DFT (LDA) gives the potassium cadmium hydride K₂CdH₄ [I4/mmm] an electron effective mass m* of 0.35 mₑ. DFT (r2SCAN) predicts that Mn8Ge [I4/mmm] (-1.6% biaxial strain in the (001) plane) has a unit cell dimension a of 7.332 Å, a cell parameter along the c axis of 3.582 Å, a crystallographic density Dx of 8.833 g cm⁻³, an average nearest-neighbor distance ⟨dNN⟩ of 2.345 Å, a minimum distance from Mn to its nearest neighbors of 2.289 Å and a first-shell Mn bond distance (max.) of 2.582 Å. DFT-PBEsol gives La1 N1 O2 Ti1 [Pmma] a calculated electronic band gap of 0.73 eV. DFT-PBEsol predicts that intermetallic Nb₂CoIrNi₈ [P4̄m2] (uniaxially strained by -0.8% along [100]) has a N(E) within ~0.4 eV of EF of 1.087 states/eV per atom, a spin polarization near EF of -27.04 %, a largest on-site spin moment of 1.436 μ_B, a total energy per atom referenced to zero strain of 0.832 meV per atom and a stress along the uniaxial loading direction (positive for tension) of -2.652 GPa. DFT-PBEsol gives the calcium iridium indium oxide Ca₂IrInO₆ [C2/m] a net magnetization of 0.19 μB/atom. hybrid DFT (HSE06) gives K1 O4 Se1 [P1̄] (uniaxially strained by +2.25% along [100]) a calculated minimum direct band gap of 5.699 eV, a total energy per atom referenced to zero strain of 0.324 meV per atom and a stress along the uniaxial loading direction (positive for tension) of 0.366 GPa. DFT (r2SCAN) predicts that Cu4Al [P213] (-1% biaxial strain in the (110) plane) has an atomic volume of 12.1 Å³/atom. DFT (r2SCAN) predicts that intermetallic Mg₅CuIn [P4/mmm] has a heat of formation of -0.08 eV atom⁻¹. PBEsol+DMFT predicts that the silver lithium molybdenum oxide Ag₂Li₂MoO₄ [C2/m] (constrained to the Na₂Li₂MoO₄ lattice) has a maximum dynamically screened moment of a d shell in the paramagnetic state of 0.912 μ_B, a largest equal-time local magnetic moment of any d shell of 1.671 μ_B and an effective mass enhancement of 3.353. PBEsol+D3(BJ) gives intermetallic In₂Pb₇ [P3̄1m] (constrained to the In₂Sn₇ lattice) a calculated electronic band gap of 0.00 eV. DFT (r2SCAN) predicts that the magnesium mercury zinc telluride MgHg₂Zn₃Te₆ [P3m1] (-2.4% (101̄0) biaxial strain) has an atomic volume of 30.9 Å³/atom. r2SCAN-L predicts that manganese diselenide [P3̄m1] has a net magnetization of 1.00 μB/atom. As measured, MnSe2 (P-3m1) has a saturation moment per atom of 1.3 μB (monolayer, film, approximate, MBE-grown on GaSe-seeded GaAs). DFT-PBEsol gives PdPtBi2O8 [P2/m] an atomic volume of 12.8 Å³/atom. DFT (r2SCAN) predicts that gallium orthoniobate [C2/m] has a unit cell dimension a of 12.52 Å, a b-axis lattice constant of 3.796 Å, a cell parameter along the c axis of 6.631 Å, a crystallographic density Dx of 5.021 g cm⁻³, an average nearest-neighbor distance ⟨dNN⟩ of 1.885 Å and an angle β between the conventional lattice vectors a and c of 107.9 deg. Measurements on it find a = 12.66, b = 3.792, c = 6.615 Å (diffraction, on the paper's own axes). hybrid DFT (HSE06) predicts that intermetallic NbRu₅CoAl₅ [I4̄m2] (at 6 gigapascals) has a calculated electronic band gap of 0.00 eV. HSE06+BSE predicts that calcium metastannate [P4/mbm] (constrained to the CaZrO₃ lattice) has a reflectivity R(λ = 589 nm) of 12.20 % and an optical constant n at 589 nm of 2.073. DFT (r2SCAN) gives intermetallic AuSn₄ [I4₁/a] a crystallographic density Dx of 8.519 g cm⁻³, an average nearest-neighbor distance ⟨dNN⟩ of 2.911 Å, a unit cell dimension a of 6.347 Å, a cell parameter along the c axis of 13.00 Å and a smallest separation between any gold atom and another atom of 2.911 Å. In the lab, AuSn4 (η, PtSn4 type, Aea2) shows a density of 9.2 g/cm³. DFT (r2SCAN) predicts that Ag1 In1 O8 S2 [C2/m] has a unit cell dimension a of 8.215 Å, a b-axis lattice constant of 5.336 Å, a cell parameter along the c axis of 7.383 Å, a crystallographic density Dx of 4.256 g cm⁻³, an average nearest-neighbor distance ⟨dNN⟩ of 1.600 Å and an angle β between the conventional lattice vectors a and c of 90.12 deg. DFT-PBEsol gives Ba3 O9 Te2 [R3̄m] a second-order elastic constant C33 of 153.5 GPa, a second-order elastic constant C44 of 47.29 GPa, a Poisson's ratio (Voigt–Reuss–Hill average) of 0.262, a vL (polycrystal) of 5.104 km/s, a transverse sound velocity vt of the polycrystalline aggregate of 2.898 km/s and an elastic Debye temperature θD of 395.5 K. DFT (r2SCAN) gives As1 Be2 N3 [Cmc2₁] (constrained to the Be₂PN₃ lattice) a calculated electronic band gap of 4.52 eV. DFT-PBEsol gives the sodium gallium chromium oxide NaGaCr₂O₈ [C2/m] an atomic volume of 13.3 Å³/atom. DFT-PBEsol predicts that Hf6RhPb2 [P-62m] has a N(E) within ~0.2 eV of EF of 0.817 states/eV per atom. MACE-MPA-0 (machine-learned potential) gives Ba4Zn2Al [R-3m] a second-order elastic constant C44 of 11.57 GPa, a Poisson's ratio (Voigt–Reuss–Hill average) of 0.258, a vL (polycrystal) of 2.826 km/s, a transverse sound velocity vt of the polycrystalline aggregate of 1.615 km/s and an elastic Debye temperature θD of 157.1 K. rev-vdW-DF2 predicts that sulfurous anhydride [Aea2] (uniaxially strained by +2% along [010]) has a mh* (harmonic average over directions) of 2.012 mₑ, a total energy per atom referenced to zero strain of 0.092 meV per atom and a stress along the uniaxial loading direction (positive for tension) of 0.299 GPa.